Computed values

- Re-Rh compound ReRh₂ (Immm, No. 71): r2SCAN+rVV10 density of states within about 0.2 eV of the Fermi level 0.821 states/eV per atom, mean Fermi velocity 4.839 10⁵ m/s
- rock-salt indium(III) arsenide, [110] axis strained uniaxially by -3%: PBEsol calculated band gap 0.00 eV; vs observed: unstrained InAs (zinc blende, F-43m): band gap 0.36 eV
- zirconium germanate (ZrGeO₄) (Cmmm, No. 65), under 6 GPa pressure: r2SCAN0 calculated band gap 4.39 eV
- alpha-cadmium indium selenide: r²SCAN static dielectric constant 10.3
- Mo-Pt compound MoPt₄ (I4/m, No. 87): PET-OMat-S (machine-learned potential) volume 15.5 Å³ per atom
- indium aluminum phosphide (In₃Al₂P₅) (I4̄m2, No. 119), (001) in-plane biaxial strain of +2%: HSE06 calculated band gap 1.99 eV; vs observed: In3Al2P5 (alloy, P63mc): band gap 2.23 eV (nanostructure, 300 K, photoluminescence)
- manganese aluminum silicide (MnAlSi) (I4mm, No. 107): BEEF-vdW lowest optical phonon at the zone centre (negative if imaginary) 302.5 cm⁻¹
- Ti-Nb-Al compound TiNbAl₆ (Cmmm, No. 65): MACE-MPA-0 (machine-learned potential) bulk modulus 142 GPa
- Mo-Al compound MoAl (Cmmm, No. 65), same cell size and shape as NbAl: r²SCAN density of states within about 0.2 eV of the Fermi level 0.784 states/eV per atom, mean Fermi velocity 5.769 10⁵ m/s
- MnNi5 (P2/m): AM05 magnetic moment 1.00 μB per atom
- GaAl₆As₅P₂ (R3m, No. 160): HSE06 calculated smallest direct gap 2.433 eV
- Si₂SnGe (Fmm2, No. 42): HSE12s calculated band gap 0.28 eV
- cadmium mercury zinc sulfide (CdHgZn₂S₄) (P4̄2m, No. 111): PET-OMAD-S (machine-learned potential) volume 21.9 Å³ per atom
- Ga3BP3Sb (Amm2): rev-vdW-DF2 volume 20.0 Å³ per atom
- SrLaAgAl (F-43m), on the lattice of SrLaAgSn: r²SCAN electron-phonon coupling constant λ 0.606, electrons' mean free path at 300 K 3.515 nm
- Hf2InC MAX phase (P63/mmc), at 4 GPa: TPSS volume 17.0 Å³ per atom
- vanadium zinc indium nitride (V₄ZnInN₂) (P6̄m2, No. 187): SevenNet-0 (machine-learned potential) lowest optical phonon at the zone centre (negative if imaginary) 48.71 cm⁻¹
- calcium fluoride (CaF₂) (Fm3̄m, No. 225), +1.5% [110] uniaxial strain, lateral dimensions fixed: CAM-B3LYP calculated band gap 12.49 eV; vs observed: unstrained CaF2 (Fm-3m): band gap 11.8 eV
- CSi₄ (R3̄m, No. 166): HSE06 calculated band gap 0.00 eV; vs observed: Si0.8C0.2 (alloy, amorphous): band gap 2.0 eV (film, plasma-deposited from SiH4 and C2H4)
- potassium silver arsenide (K₃Ag₃As₂) (R3̄m, No. 166): PET-MAD-S 1.6 (machine-learned potential) formation energy -0.44 eV per atom
- Cd2GeO4 (C2/m): HSE06 calculated band gap 1.96 eV; vs observed: Cd2GeO4 (Pnma): band gap 3.15 eV (powder, photoelectrolysis spectra)
- Ca3MgO4 (Cmmm), -0.8% uniaxial strain along [001]: r2SCAN+D3(BJ) calculated band gap 4.44 eV
- ZrP (Fm-3m): RPA@r2SCAN formation energy -1.45 eV per atom
- 1T-hafnium disulphide (P3̄m1, No. 164), [11̄00] axis strained uniaxially by +1%: rev-vdW-DF2 volume 22.2 Å³ per atom
- rubidium lithium chloride (RbLiCl₂) (P4/nmm, No. 129), [001] axis strained uniaxially by +0.8%: PET-OMat-S (machine-learned potential) energy relative to the unstrained cell 0.187 meV/atom, uniaxial stress, positive in tension 0.261 GPa
- magnesium cadmium zinc sulfide (MgCdZnS₃) (P3m1, No. 156), (0001) in-plane biaxial strain of -1.2%: HSEsol calculated smallest direct gap 2.700 eV
- Zr-Ag-In compound ZrAg₂In (P4mm, No. 99): PET-OMAD-S (machine-learned potential) lowest optical phonon at the zone centre (negative if imaginary) 87.70 cm⁻¹
- Ag₂ZnAsS₄ (I4̄2m, No. 121), same cell size and shape as Cu₂ZnAsS₄: SG4 density of states within about 0.2 eV of the Fermi level 0.273 states/eV per atom
- niobium ruthenium phosphide (NbRuP) (F4̄3m, No. 216): PBEsol (remark: doubtful: the gap is so narrow that the bands may be inverted) electron effective mass 0.27 electron masses
- Ru-Al compound Ru₃Al₅ (Amm2, No. 38): MACE-MPA-0 (machine-learned potential) (remark: without LO-TO splitting) highest zone-center phonon 381 cm⁻¹
- vanadium boride (V₂B₃) (Cmcm, No. 63), +3% [100] uniaxial strain, lateral dimensions fixed: LDA density of states within about 0.2 eV of the Fermi level 0.423 states/eV per atom
- calcium yttrium sulfide (Ca₂YS₃) (P3̄m1, No. 164), [0001] axis strained uniaxially by +3%: HSE06 (remark: without LO-TO splitting) highest zone-center phonon 305 cm⁻¹